Calculated properties

Q: What does r2SCAN give for tetragonal MnGaSn (space group #129)?
A: The ρ_calc is 7.12 g/cm³, the formation energy with respect to competing phases is 76 meV atom⁻¹, the E_coh per atom is 3.19 eV atom⁻¹ and the D(E_F) is 0.44 per eV per atom.

Q: What does r2SCAN give for rhombohedral In6MoO12 (space group #148)?
A: The static relative permittivity ε_r screening a point charge is 62.2.

Task: estimate the B3LYP result for zinc-blende ZnPo.
Answer: average volume per atom 34 Å3/atom
In the lab, ZnPo (F-43m) shows a volume of 31.39 Å³/atom (diffraction).

Q: What does HSE06 give for Ti5MoN6 (space group C2/m)?
A: The computed band-gap energy is 0.0 eV.

Task: estimate the HSE06 result for delta-Al(OH)3.
Answer: computed smallest direct band-gap energy E_g,dir 7.93 eV, ρ_calc 2.76 g/cm³ and formation energy with respect to competing phases 18 meV atom⁻¹
Measurements on Al(OH)3 (gibbsite, P21/c) find a density of 2.42 g/cm³ (X-ray density).

Task: estimate the r2SCAN result for hydrogen at an interstitial site in hexagonal YMgPd (space group #189).
Answer: binding energy (BE) of one additional H atom 0.49 eV, relaxation volume Ω_rel of an interstitial hydrogen atom 2.6 Å3 and total magnetic moment of the cell with one extra H atom relative to the pristine cell 0.00 Bohr magnetons

Q: What does the study of a defect (r2SCAN, against HSE06's band edges, with one trapped carrier's self-interaction removed) give for Tl on Cd's site in MgCdSi2As4 (space group I-4)?
A: The defect formation energy E_f (E_F at midgap, most favorable chemical potentials) is 0.54 eV and the defect formation energy at mid-gap on the lowest-energy site under the most favorable growth conditions is 0.54 eV.

Q: What does r2SCAN+rVV10 give for the monoclinic ordered AgTe0.5Se1.5(1 1 -1) surface (space group #9)?
A: The surface energy σ is 0.5 J m⁻².

Q: What does HSEsol give for hexagonal AuScO2 (space group #194)?
A: The heat of formation is -2.4 eV atom⁻¹.

Q: What does PBE0 give for Sr3Fe3TaSi2O14 (space group P321)?
A: The average volume per atom is 13 Å3/atom.

Task: estimate the r2SCAN result for a neutral N vacancy in Ca3AlN3 (space group P21/c).
Answer: vacancy-induced Δμ_tot 1 Bohr magnetons

Q: What does r2SCAN give for tetragonal LaIn2Bi (space group #123)?
A: The average volume per atom is 29 Å3/atom.

Task: estimate the r2SCAN result for interstitial O in HfPd6Sn (space group P4/mmm).
Answer: binding energy (BE) of one additional O atom 0.71 eV, relaxation volume Ω_rel of an interstitial oxygen atom 12.3 Å3 and total magnetic moment of the cell with one extra O atom relative to the pristine cell 0.00 Bohr magnetons

Q: What does r2SCAN give for the neutral zinc vacancy in rhombohedral MgZnSn2O6 (space group #146) (Zn-rich limit)?
A: The energy of formation is 6.9 eV.

Task: estimate the r2SCAN result for triclinic Ag3TeS (space group #2).
Answer: modulus of rigidity 9 GPa and Young's modulus 25 GPa

Task: estimate the r2SCAN result for rhombohedral CaLaNi17 (space group #160).
Answer: formation energy of the most stable exchange antisite pair -0.03 eV

Task: estimate the r2SCAN+rVV10 result for monoclinic Sr2ZnAsN (space group #11).
Answer: average volume per atom 22 Å3/atom

Q: What does derived from r2SCAN, and from the RPA on the lowest face (on RPBE's orbitals, with r2SCAN's relaxation) give for Be2C (space group Fm-3m)?
A: The Griffith fracture toughness (RPA) is 1.30 MPa √m.

Q: What does r2SCAN+rVV10 give for chalcopyrite-type ZnSnP2?
A: The ρ_calc is 4.57 g/cm³, the formation energy with respect to competing phases is -32 meV atom⁻¹ and the E_coh per atom is 3.33 eV atom⁻¹.
In the lab, it shows a density of 4.52 g/cm³ (chalcopyrite, 298 K, X-ray).

Task: estimate the r2SCAN result for the monoclinic Pd4B(0 0 1) surface (space group #15).
Answer: WF 5.0 eV

Task: estimate the r2SCAN result for cubic Pd3Bi2S2 (space group #199).
Answer: ρ_calc 9.02 g/cm³, formation energy with respect to competing phases -2 meV atom⁻¹, E_coh per atom 3.64 eV atom⁻¹ and D(E_F) 0.22 per eV per atom

Task: estimate the RPBE result for the orthorhombic Sr3Pt2Cu(1 0 1) surface (space group #62) (remark: on (101), next to Cu, Pt and Sr).
Answer: E_a(N2(g) dissociative adsorption, RPBE) 2.55 eV and N2 dissociation TS energy (RPBE) 2.547 eV

Q: What does r2SCAN give for ZrReSi (space group P-62m)?
A: The modulus of rigidity is 139 GPa and the Young's modulus is 345 GPa.

Task: estimate the r2SCAN+rVV10 result for defect chalcopyrite ZnIn2Se4.
Answer: ρ_calc 5.41 g/cm³, formation energy with respect to competing phases -19 meV atom⁻¹ and E_coh per atom 3.28 eV atom⁻¹
In experiments on it, the density is 5.36 g/cm³ (defect chalcopyrite, 298 K).